DFT results

According to BLYP, trigonal Sr$_5$Nb$_4$O$_{15}$ in P-3c1 has an ε$_{inf}$ of 4.74.
In the lab, K2ZnSn2Se6 (P4/ncc) shows a = 8.151, c = 19.57 Å (293 K, diffraction). At the HSEsol level, tetragonal K$_2$ZnSn$_2$Se$_6$ in P4/ncc shows a cell parameter a of 8.182 Å and a c lattice constant of 19.483 Å.
In the lab, Co2TiGa (Fm-3m) shows a = 5.848 Å (diffraction). At the r2SCAN+D4 level, L21 Co$_2$TiGa shows a cell parameter a of 5.800 Å.
At the DFT-PBEsol level, rutile magnesium fluoride in P4$_2$/mnm (remark: the highest of several in any direction) shows a LO phonon frequency at Γ of 605 cm^-1.
At the RPBE level, tetragonal CeRhIn$_5$ in P4/mmm shows a mean atomic volume of 24.9 Å3/atom.
Experiment gives PbS (Fm-3m) a longitudinal speed of sound of 3.649 km/s (295 K, Voigt-Reuss-Hill average of measured elastic constants), a transverse speed of sound of 1910 m/s, or 1.91 km/s (NaCl type) and a Debye temperature of 225 K (NaCl type, calorimetric). According to optB88-vdW, rock-salt lead sulfide has a longitudinal sound velocity of 3.63 km/s, a shear wave velocity of 2.05 km/s and a Debye characteristic temperature of 219 K.
At the HSEsol level, mixed-valence perovskite CsAuCl$_3$ shows a ΔE$_f$ of -1.15 eV atom⁻¹.
In experiments on Co2TiAl (Fm-3m), a = 5.847 Å (L2_1 (Heusler)). According to DFT-PBEsol, Heusler Co2TiAl in Fm-3m has a cell parameter a of 5.763 Å.
According to optB88-vdW, A15 Mo3Al in Pm-3n has a ΔE$_f$ of -0.23 eV atom⁻¹.
In experiments on IrO2 (P42/mnm), the formation enthalpy is -240.2 kJ/mol, or -0.8298 eV/atom. At the revPBE+D3 level, rutile-type iridium oxide shows a ΔE$_f$ of -0.64 eV atom⁻¹.
As measured, K2Zn(CN)4 (Fd-3m) has a = 12.529 Å. At the HSE06+D3 level, K2Zn(CN)4 in Fd-3m shows a cell parameter a of 12.446 Å.
In the lab, HgCl2 (Pnma) shows a band gap of 4.4 eV. According to DFT-HSE06, HgCl2 in Pnma has a calculated min. direct gap of 4.46 eV.
When ZnS (F-43m) is measured, the zone-centre LO phonon is 350 cm⁻¹ (zincblende, 298 K, Raman scattering). According to BLYP, zinc-blende ZnS in F-43m has a maximum Gamma-point phonon wavenumber with the LO-TO correction of 313 cm^-1 and a LO phonon frequency at Γ of 313 cm^-1.
In experiments on BiCdO2Cl (P21/m), the volume is 18.65 Å³/atom (293 K, diffraction). According to BLYP, monoclinic BiCdO$_2$Cl in P2$_1$/m (remark: it relaxed far from the starting structure) has a mean atomic volume of 22.8 Å3/atom.
Experimentally, Be3Mn4Si3O12S (P-43n) has a = 8.29 Å (helvite). According to PBE+U, helvite (Be$_3$Mn$_4$Si$_3$O$_{12}$S) has a cell parameter a of 8.385 Å.
At the DFT-PBE level, Heusler Cu$_2$MnIn shows a ΔE$_f$ of 0.09 eV atom⁻¹.